In experiments on WMoS4 (alloy, P63/mmc), the band gap is 1.4 eV (photoluminescence at ambient conditions). According to GW (G0W0@PBE), WMoS4 (space group P-6m2) has a calculated VBM–CBM gap of 1.3 eV.
At the PBEsol level, ScInN2 (space group Pmn21) (remark: without LO-TO splitting) shows a highest phonon wavenumber at q = 0 (without LO–TO splitting) of 618 cm⁻¹.
According to SevenNet-0 (machine-learned potential), MgZn4O5 (space group R3m) has a volume per atom of 12 Å3/atom.
At the HSE06 level, SnGeS4 (space group P-3m1) (at the lattice parameters of SnGeSe4) shows a calculated VBM–CBM gap of 1.5 eV.
In the lab, CdS (F-43m) shows a band gap of 2.42 eV (sphalerite, 298 K). According to GW (G0W0@PBE), hawleyite (cadmium monosulfide) has a calculated VBM–CBM gap of 1.9 eV.
When Cr2CoAl (F-43m) is measured, a = 5.784 Å (room-temperature XRD). At the PBE level, inverse Heusler Cr2CoAl (remark: doubtful) shows a unit cell dimension a of 5.728 angstrom, a density ρ of 6.710 g/cm^3 and an average nearest-neighbor distance ⟨dNN⟩ of 2.481 angstrom.
According to PBEsol, ZrTi3Si4 (space group Pm) (ε_biax = +2.4% in the (001) plane) has a maximum first-shell bond length around titanium of 2.817 angstrom and a strain perpendicular to the (001) plane of -1.973 %.
According to HSE06, scandium orthotantalate (ScTaO4) (space group Cmmm) (at the lattice parameters of AlTaO4) has a calculated VBM–CBM gap of 4.2 eV.
According to r2SCAN, Nb2WMoTe8 (space group Pmm2) (remark: doubtful) has an electronic density of states near the Fermi level (within about 0.4 eV) of 0.474 states/eV per atom.
According to r2SCAN+D3(BJ), trigonal elemental selenium has a total energy with respect to the C2/m structure of -192.5 meV/atom.
At the PBE level, CuAl3 (space group P-3m1) shows a C13 of 70.75 GPa, a C33 of 145.1 GPa, a C44 of 38.49 GPa, a Poisson's ratio (Hill) of 0.329, a longitudinal sound speed in the polycrystalline material of 5.952 km s⁻¹ and a S-wave velocity of the polycrystalline material of 3.002 km s⁻¹.
Experimentally, LiNbO3 (R3c) has a band gap of 4.0 eV (approximate value). At the GW (G0W0@PBE) level, LiNbO3 (space group P4mm) shows a calculated VBM–CBM gap of 3.4 eV.
At the PET-OMat-S+D3(BJ) (machine-learned potential) level, In4TeSe2S (space group P3m1) (ordering with P3m1 symmetry, 25% of pairs unlike) shows a volume per atom of 30 Å3/atom.
According to Stillinger-Weber (force field), a sheet of MoSe2 (+0.5% uniaxial strain along a shortest lattice vector) (remark: without LO-TO splitting) has a highest phonon wavenumber at q = 0 (without LO–TO splitting) of 403 cm⁻¹.
Experimentally, CuRh2O4 (tetragonally distorted spinel, I41/amd) has an ordered moment of 0.56 μB (powder, for Cu, 4 K, neutron scattering). According to LDA, CuRh2O4 (space group Fd-3m) has an electronic density of states near the Fermi level (within about 0.4 eV) of 0.662 states/eV per atom and a largest on-site spin moment of 0.000 μB.
At the HSE06@PBE level, GaAl6PAs6 (space group Cm) shows a calculated VBM–CBM gap of 2.1 eV.
At the PBE level, ZrTi2N3 (space group Immm) (under uniaxial strain of -3% in the [010] direction) shows a maximum first-shell bond length around titanium of 2.242 angstrom and an average Poisson strain of 0.748 %.
According to r2SCAN, Nb2CAl (space group P63/mmc) (at the lattice parameters of Nb2CSn) has an average nearest-neighbor distance ⟨dNN⟩ of 2.407 angstrom and a mean Al-site bond distance (CN = 12) of 3.100 angstrom.
At the LDA level, SnSi4C5 (space group R3m) (+1.5% uniaxial strain along [11-20]) shows a volume per atom of 11 Å3/atom.
At the PBEsol level, AgBi2S3Br (space group P21/m) (-2.4% uniaxial strain along [100]) shows a maximum first-shell bond length around bismuth of 3.176 angstrom and an average Poisson strain of 0.832 %.
According to PBE+D3(BJ), ZrVS2Se2 (space group Pm) (-1% uniaxial strain along [001]) has a maximum first-shell bond length around selenium of 2.669 angstrom and an average Poisson strain of 0.218 %.
Experimentally, AlSb (F-43m) has a band gap of 1.6 eV (zincblende, 0 K). At the GW (G0W0@PBE) level, AlSb (space group F-43m) shows a calculated VBM–CBM gap of 1.7 eV.
According to PBEsol, Sc2InN3 (space group P-3m1) (-1% uniaxial strain along [0001]) (remark: doubtful) has a hole effective mass (harmonic mean over directions) of 0.400 m_e.
According to PBE0, Sb2Se2Te (space group R3m) (remark: doubtful: the step to a band edge, which was taken from another method's bands, may not hold here) has a calculated VBM–CBM gap of 0.7 eV.
At the LDA level, LiFeF3 (space group Cmc21) (ε_biax = +2.4% in the (001) plane) shows a net magnetic moment μ of 0.0 Bohr magnetons per atom.
At the LDA level, HfNbN2 (space group C2/m) (R-3m site ordering) (remark: doubtful: it includes the strain energy of another functional's geometry) shows a total energy with respect to the Cm-ordered phase of -0.476 meV/atom.
At the PBE level, ZrNb3Si4 (space group Pmm2) shows a volume per atom of 16 Å3/atom.
At the GW (G0W0@PBE) level, MgZnS2 (space group P-4m2) shows a calculated VBM–CBM gap of 3.8 eV.
At the PBE+U level, Eu2Pt5Pd2In16 (space group Cmmm) shows a volume per atom of 23 Å3/atom.
According to HSE06@PBE, La8N4S3Se3 (space group Pm) (ε_biax = -1.5% in the (001) plane) has a calculated Eg (direct) of 2.395 eV.
According to PBE, La3Al (space group Pm-3m) (at the lattice parameters of La3In) (remark: without LO-TO splitting) has a highest phonon wavenumber at q = 0 (without LO–TO splitting) of 125 cm⁻¹.
According to rev-vdW-DF2, Sn2SeTe3 (space group P3m1) has a volume per atom of 32 Å3/atom.